First-principles data

Calculations on Sr2GeI6 (R-3m) with HSE06 yield a calculated minimum direct band gap of 2.83 eV, a bandgap calculated with spin–orbit coupling (SOC) of 2.27 eV and a calculated spin-orbit-corrected direct band-gap energy of 2.57 eV. Calculations on LaZrAu2Ga2 (P-6m2) with r2SCAN yield a reflectance at a wavelength of 450 nm of 48 %, a reflectance at a wavelength of 550 nm of 50 %, a reflectance at a wavelength of 633 nm of 47 % and a reflectance at a wavelength of 650 nm of 47 %. Calculations on KOH·4H2O (P21/c) with r2SCAN+rVV10 yield a V/N of 8.7 A^3/atom. As measured, it has a volume of 9.34 Å³/atom (diffraction). Calculations on tetragonal CuIn5Se8 (P-42m) with r2SCAN+rVV10 yield a band-gap shift per unit pressure of 36.8 meV/GPa, a calculated volumetric deformation potential of the energy gap of -1.36 eV, a calculated derivative of the smallest direct gap with respect to ln V of -1.36 eV and an incompressibility K of 36.9 GPa. With r2SCAN+U+rVV10, we obtain for monoclinic SrMnCl6 (C2/c) a N_V (300 K) of 3.2e+20 per cm³, an E(VB) − E(VB−1) in the spin channel of the valence-band maximum of 0.00 eV and a splitting between the highest spin-up and highest spin-down valence states of 0.04 eV. With r2SCAN, we obtain for orthorhombic ordered Hf0.5Zr0.5Au3 (Pmm2) a DOS at E_F with SOC of 0.44 per eV per atom. With r2SCAN+rVV10, we obtain for monoclinic C3H10BF4N (P2_1/m) an electron effective mass along b of 0.91 m_0, a conduction-band effective mass at 6° from [101] of 0.94 m_0 and an effective mass of electrons at an angle of 21° to the crystallographic a axis of 1.6 m_0. Calculations on monoclinic La4AsPSe2 (P2/m) with r2SCAN+rVV10 yield a bulk modulus B_0 of 75 GPa. Calculations on monoclinic PdV2O6 (C2/c) with r2SCAN yield an average net Bader charge per Pd atom of 1.12 e, an average net Bader charge per V atom of 2.28 e and an average net Bader charge per O atom of -0.95 e. With r2SCAN+rVV10, we obtain for 2H-WSe2 (P63/mmc) an electron effective mass for density of states calculations of 1.7 m_0, an effective DOS N_c (T = 300 K) of 5.4e+19 per cm³, an energy separation to the next conduction band of 0.62 eV, a hole effective mass of 0.82 m_0, a hole density-of-states effective mass of 0.83 m_0 and a N_V (300 K) of 1.9e+19 per cm³. As measured, WSe2 (1H monolayer, P63/mmc) has a hole mass of 0.42 m_e (monolayer, doped, scanning SET compressibility). With r2SCAN, we obtain for tetragonal TiMnGa5 (P4/mmm) a net magnetization of 0.00 μB per atom. Calculations on U3Co7B2 (P63/mmc) with r2SCAN yield an occupation n_2p per B atom of 2.5 and a boron 2p band centre (filled states only, Fermi level at zero) of -4.48 eV.